Calculated properties

Q: What does r2SCAN+rVV10 give for HgMgTe2 (P3m1, no. 156)?
A: The calculated least direct gap is 0.78 eV and the calculated band gap with spin-orbit coupling is 0.52 eV.

Q: What does HSE06 hybrid DFT give for CuAsTeO6 (P-31c, no. 163)?
A: The calculated least direct gap is 0.30 eV, the calculated band gap with spin-orbit coupling is 0.28 eV and the calculated least direct gap with spin-orbit coupling is 0.28 eV.

Q: What does r2SCAN+rVV10 give for MnSrBaTe3 (Pnma, no. 62)?
A: The calculated least direct gap is 1.54 eV and the calculated band gap with spin-orbit coupling is 1.44 eV.

Task: estimate the HSE06 hybrid DFT result for LiSeH·H2O (C2/m, no. 12).
Answer: calculated least direct gap 4.59 eV and calculated band gap with spin-orbit coupling 4.56 eV

Q: What does HSE06 hybrid DFT give for Li4GeTcO6 (C2)?
A: The calculated least direct gap is 3.44 eV.

Task: estimate the HSE06 hybrid DFT result for VRhCa2O6 (P21/c, no. 14).
Answer: calculated least direct gap 1.72 eV and calculated band gap with spin-orbit coupling 1.68 eV

Task: estimate the HSE06 hybrid DFT result for Li5Co3O8 (C2/m).
Answer: calculated least direct gap 2.30 eV

Q: What does HSE06 hybrid DFT give for PuHF4 (Cmcm, no. 63)?
A: The calculated least direct gap is 3.54 eV.

Task: estimate the HSE06 hybrid DFT result for SrAs4 (P41212, no. 92).
Answer: calculated least direct gap 1.66 eV and calculated band gap with spin-orbit coupling 1.52 eV

Task: estimate the HSE06 hybrid DFT result for Sr2InRhO5 (Cmc21).
Answer: calculated least direct gap 2.82 eV and calculated band gap with spin-orbit coupling 2.75 eV

Task: estimate the HSE06 hybrid DFT result for C11H19ClNNbOSi (P-1, no. 2).
Answer: calculated least direct gap 4.14 eV and calculated band gap with spin-orbit coupling 4.14 eV

Task: estimate the HSE06 hybrid DFT result for GdFrS2 (R-3m, no. 166).
Answer: calculated least direct gap 3.09 eV and calculated band gap with spin-orbit coupling 2.93 eV

Task: estimate the HSE06 hybrid DFT result for BaSr2CrO5 (I4/mcm).
Answer: calculated least direct gap 3.35 eV

Q: What does HSE06 hybrid DFT give for KHg2MnCl8 (P-1)?
A: The calculated least direct gap is 2.33 eV and the calculated band gap with spin-orbit coupling is 2.24 eV.

Q: What does HSE06 hybrid DFT give for PtTl2As2S6 (P-3, no. 147)?
A: The calculated least direct gap is 1.88 eV, the calculated band gap with spin-orbit coupling is 1.54 eV and the calculated least direct gap with spin-orbit coupling is 1.89 eV.

Task: estimate the HSE06 hybrid DFT result for CrInNa2O4 (P2/m, no. 10).
Answer: calculated least direct gap 4.29 eV

Task: estimate the HSE06 hybrid DFT result for fcc Kr (Fm-3m).
Answer: calculated least direct gap 8.69 eV, calculated band gap with spin-orbit coupling 8.44 eV and calculated least direct gap with spin-orbit coupling 8.44 eV
Measurements on it find a band gap of 11.7 eV (solid, 20 K, optical absorption) and a band gap of 11.7 eV (solid).

Task: estimate the HSE06 hybrid DFT result for C16H12Cd3N2O16 (P-1).
Answer: calculated least direct gap 4.06 eV and calculated band gap with spin-orbit coupling 4.05 eV

Task: estimate the HSE06 hybrid DFT result for Cd2Cs3Br2Cl5 (I4/mmm, no. 139).
Answer: calculated least direct gap 3.88 eV and calculated band gap with spin-orbit coupling 3.55 eV

Task: estimate the r2SCAN+U result for Ba3Zr2VO9 (C2/m).
Answer: calculated least direct gap 1.20 eV

Q: What does HSE06 hybrid DFT give for CrMg2O4 (C2/c, no. 15)?
A: The calculated least direct gap is 2.52 eV.

Q: What does HSE06 hybrid DFT give for KCe2I6 (P-31m)?
A: The calculated least direct gap is 0.82 eV.

Task: estimate the HSE06 hybrid DFT result for LiCm2RuO6 (P21/c, no. 14).
Answer: calculated least direct gap 2.36 eV

Q: What does HSE06 hybrid DFT give for KIF (I4/mmm, no. 139)?
A: The calculated least direct gap is 2.27 eV, the calculated band gap with spin-orbit coupling is 1.93 eV and the calculated least direct gap with spin-orbit coupling is 1.93 eV.

Q: What does HSE06 hybrid DFT give for Ba3MnSn2O9 (P-3m1)?
A: The calculated least direct gap is 2.37 eV and the calculated band gap with spin-orbit coupling is 2.13 eV.

Task: estimate the r2SCAN+U result for VB4O7 (Cmcm, no. 63).
Answer: calculated least direct gap 2.57 eV

Q: What does HSE06 hybrid DFT give for In2BaTe4 (P4/nbm, no. 125)?
A: The calculated least direct gap is 1.55 eV, the calculated band gap with spin-orbit coupling is 1.23 eV and the calculated least direct gap with spin-orbit coupling is 1.30 eV.

Task: estimate the HSE06 hybrid DFT result for K2SrCeTe4 (P2/m).
Answer: calculated least direct gap 1.41 eV, calculated band gap with spin-orbit coupling 0.87 eV and calculated least direct gap with spin-orbit coupling 1.14 eV

Q: What does HSE06 hybrid DFT give for PdRb4As2S8 (P-1, no. 2)?
A: The calculated least direct gap is 2.87 eV and the calculated band gap with spin-orbit coupling is 2.84 eV.

Q: What does HSE06 hybrid DFT give for TaGaO4 (C2/m, no. 12)?
A: The calculated least direct gap is 6.13 eV, the calculated band gap with spin-orbit coupling is 5.82 eV and the calculated least direct gap with spin-orbit coupling is 6.08 eV.
Experiment gives TaGaO4 (P2/c) a band gap of 4.61 eV (powder, diffuse reflectance).

Task: estimate the HSE06 hybrid DFT result for NpNaRbO4 (I4mm, no. 107).
Answer: calculated least direct gap 3.64 eV

Task: estimate the r2SCAN+rVV10 result for C14H11NO (P-1, no. 2).
Answer: calculated least direct gap 3.03 eV